Within r2SCAN, CdLi4As2 in R-3m is found to have a formation energy from the elements of -0.67 eV per atom.
UFeGa in P-62m (+1.6% uniaxial strain along [0001]) was studied in PBEsol, where its mean lateral strain ε_lat equals -0.649 %.
Lu2CN2O2 in P-3m1 was studied in SevenNet-l3i5 (machine-learned potential), where its formation energy from the elements equals -2.27 eV per atom.
Cd2Pb2SSe2Te in Amm2 was studied in PET-OMat-S (machine-learned potential) (remark: without LO-TO splitting), where its highest phonon wavenumber at q = 0 (without LO–TO splitting) equals 173 cm-1.
AlGa6P6Sb in R3m was studied in PET-MAD-S 1.6 (machine-learned potential) (remark: without LO-TO splitting), where its highest phonon wavenumber at q = 0 (without LO–TO splitting) equals 454 cm-1.
Within PBEsol, B4Mn3 in Immm is found to have a lattice parameter a of 2.917 Å, a cell length b of 2.935 Å, a cell parameter along the c axis of 12.63 Å, a mass density of 6.388 g/cm^3 and a mean distance to the closest neighbouring atom of 1.905 Å. Measurements on it find a = 2.96, b = 3.032, c = 12.86 Å (diffraction, on the paper's own axes) and a density of 5.9 g/cm³ (Ta3B4 type, directly measured, not X-ray, direct density measurement).
Within r²SCAN-L, Cu3FeHf4 in Pmmm is found to have a calculated bandgap of 0.00 eV.
CrGeMnV in F-43m (-2.4% uniaxial strain along [110]) was studied in PBEsol (remark: doubtful), where its orbital magnetic moment μ_L of the most magnetic species equals 0.012 μB, its strain energy equals 5.823 meV/atom and its uniaxial stress (tension positive) equals -6.201 GPa.
Within PBEsol, Ba2S5SnSr2 in P1 (P1 order with 44% unlike pairs) (remark: doubtful: the cells may differ in a second way, such as a distortion that only some of them made, so their differences needn't come from the stated change) is found to have a relative energy E_rel (reference: Cm ordering) of -10.38 meV/atom.
ordered Zn0.5Mg0.5Se in Pmc2_1 was studied in HSE06, where its calculated bandgap equals 2.95 eV.
C4LuMn4Sc in F222 (+1.2% biaxial strain in the (001) plane) was studied in PBEsol, where its N(E) within ~0.2 eV of E_F equals 0.761 states/eV per atom, its strain energy equals 3.804 meV/atom and its half-trace of the in-plane stress tensor (compression negative) equals 4.659 GPa.
NiSi3Ta in P2/m was studied in HSE06, where its formation energy from the elements equals -0.21 eV per atom.
Within mTASK, SrCaZr2O6 in P4/mmm is found to have a calculated direct band gap of 4.962 eV.
C10H10Ru in Pnma was studied in HSE06+D3, where its lattice parameter a equals 7.066 Å, its cell length b equals 8.868 Å, its cell parameter along the c axis equals 12.79 Å, its mass density equals 1.917 g/cm^3, its mean distance to the closest neighbouring atom equals 1.131 Å and its shortest Ru–X distance (X in the first shell) equals 2.171 Å. Experiment gives it a = 7.108, b = 8.974, c = 12.782 Å (292 K, diffraction, on the paper's own axes).
C16H28N2S2Zn in C2 was studied in HSE06+D3, where its mass density equals 1.358 g/cm^3, its mean distance to the closest neighbouring atom equals 1.163 Å, its lattice parameter a equals 21.75 Å, its cell length b equals 6.253 Å, its cell parameter along the c axis equals 17.24 Å and its ∠(a, c) of the conventional cell equals 127.9 deg.
Within WC, AlPt2 in Pmma is found to have a N(E) within ~0.4 eV of E_F of 0.250 states/eV per atom.